PW91 gives Au2Sb (P4/nmm, No. 129) a calculated band gap of 0.00 eV.

hybrid DFT (HSE06) gives ScGe2SbSe5 (P3m1, No. 156) (-1.5% uniaxial strain along [1-100]) a calculated band gap of 0.82 eV.

DFT (PBE) predicts that PdNi (R-3m) (+1.5% biaxial strain in the (0001) plane, other dimensions held) has a calculated band gap of 0.00 eV.

In experiments on unstrained SiO2 (amorphous, fused silica), the band gap is 9.0 eV (298 K). HSE06@PBE predicts that SiO2 (Fd-3m) (-1.2% uniaxial strain along [111]) has a calculated band gap of 7.17 eV.

LDA (VWN) predicts that PbMg3S2Se2 (Cmm2) (on the lattice of CdMg3S2Se2) has a calculated band gap of 0.95 eV.

When W0.5Mo0.5Se2 (monolayer, P63/mmc) is measured, the optical gap is 1.63 eV (monolayer, 12 K, photoluminescence). GW (G₀W₀@PBE) predicts that ordered W0.5Mo0.5Se2 (P-6m2, No. 187) (-1.2% biaxial strain in the (0001) plane) (remark: doubtful) has a calculated band gap of 1.27 eV.

hybrid DFT (HSE06) gives dibarium silicide (Ba2Si) (Fm-3m, No. 225) (+0.75% biaxial strain in the (001) plane) a calculated band gap of 0.29 eV.

DFT (PBEsol) predicts that GaHgLa (P-6m2, No. 187) has a calculated band gap of 0.00 eV.

In experiments on Cd0.5Zn0.5S0.5Se0.5 (wurtzite, P63mc), the band gap is 2.45 eV (film, 300 K, optical transmission). HSE06+D3(BJ) predicts that CdZnSSe (P3m1) (on the lattice of HgZnSSe) has a calculated band gap of 1.84 eV.

GW (G₀W₀@LDA) predicts that HfPtS4 (P2/m) (-2.4% biaxial strain in the (100) plane) (remark: doubtful: the step to a band edge, which was taken from another method's bands, may not hold here) has a calculated band gap of 1.32 eV.

Experiment gives unstrained AgFeO2 (3-layer polytype, R-3m) an optical gap of 1.82 eV (powder, diffuse reflectance). HSE03 predicts that AgFeO2 (Cmcm) (+3% uniaxial strain along [100], other dimensions held) has a calculated band gap of 2.15 eV.

WC gives Pt4BC (I4/mmm, No. 139) a calculated band gap of 0.00 eV.

DFT (r2SCAN) predicts that SnGa2CdO6 (P-6m2, No. 187) has a calculated band gap of 0.00 eV.

When GeO2 (P42/mnm) is measured, the band gap is 4.68 eV (rutile). HSE06@PBE predicts that rutile germanium(IV) oxide (P4_2/mnm, No. 136) has a calculated band gap of 2.96 eV.

HSE06+D3(BJ) predicts that InBAs2 (R3, No. 146) has a calculated band gap of 0.00 eV.

SCAN gives NiCo3Si8 (Pm-3m, No. 221) a calculated band gap of 0.00 eV.

DFT (r2SCAN) predicts that AlMg4Sb (R-3m, No. 166) has a calculated band gap of 0.00 eV.

HSE06@PBE predicts that AgZn2GaO4 (P2/m) (at 4 GPa) has a calculated band gap of 2.06 eV.

DFT (PBEsol) predicts that Zr2VN (P63/mmc) (on the lattice of Zr2AlN) has a calculated band gap of 0.00 eV.

Experimentally, unstrained ZrO2 (tetragonal, P42/nmc) has a band gap of 5.8 eV. DFT (LDA) gives ZrO2 (P42/nmc) (-1.5% biaxial strain in the (100) plane) a calculated band gap of 3.81 eV.

GW (G₀W₀@PBE) predicts that Si2N2O (Cmc21) (-1% biaxial strain in the (001) plane) has a calculated band gap of 7.27 eV.

DFT (PBE) gives Ti2NbTa2C5 (R3m) (-0.5% biaxial strain in the (0001) plane) a calculated band gap of 0.00 eV.

PW91 gives NaAgCl2 (R-3m) a calculated band gap of 2.52 eV.

DFT (PBEsol) gives Pb2SiSe4 (P2_1/c, No. 14) a calculated band gap of 1.46 eV.

DFT (r2SCAN) predicts that Co2Ti2SiGe (P-6m2) (on the lattice of Co2Ni2SiGe) has a calculated band gap of 0.00 eV.

DFT (r2SCAN) gives WMo2 (Fmmm) a calculated band gap of 0.00 eV.

HSE06+D3(BJ) gives Ag3CsO2 (P-3m1, No. 164) a calculated band gap of 2.55 eV.

HSE06@PBE predicts that Al2Ga2InYP6 (Cm, No. 8) has a calculated band gap of 2.01 eV.

HSE06@PBE predicts that Al2CS (R3m, No. 160) (-1% biaxial strain in the (0001) plane) has a calculated band gap of 1.72 eV.

DFT (PBEsol) gives tetragonal perovskite lead(II) titanate a calculated band gap of 1.65 eV.

DFT (PBEsol) predicts that α-caesium tin iodide (+1.2% uniaxial strain along [111]) has a calculated band gap of 0.15 eV.

hybrid DFT (HSE06) predicts that ordered Sc0.5In0.5N (P4/mmm, No. 123) has a calculated band gap of 1.67 eV.